First-principles data

Zr2Ni2In (P42/mnm)
functional: DFT (r2SCAN)
cell volume per atom: 17.1 Å³/atom

CoOs (P4/mmm, tetragonal)
functional: DFT (r2SCAN)
cell volume per atom: 12.4 Å³/atom

Mn$_{5}$Cu$_{8}$Sb (Cmmm, orthorhombic)
functional: r2SCAN+rVV10
cell volume per atom: 13.4 Å³/atom

CaC$_{2}$ (Immm, orthorhombic)
functional: DFT (r2SCAN)
cell volume per atom: 10.5 Å³/atom
lab value: CaC2 (P-1): volume = 16.32 Å³/atom (diffraction)

Sr2CoO3F (C2221)
functional: DFT (r2SCAN)
cell volume per atom: 13.7 Å³/atom

FeClF$_{2}$ (Cc, monoclinic)
functional: r2SCAN+U
cell volume per atom: 15.4 Å³/atom

Y$_{2}$CrVO$_{8}$ (F222, orthorhombic)
functional: r2SCAN+U
cell volume per atom: 13.2 Å³/atom

CaHgO$_{2}$ (R$\bar{3}$m, rhombohedral)
functional: DFT (r2SCAN)
cell volume per atom: 17.2 Å³/atom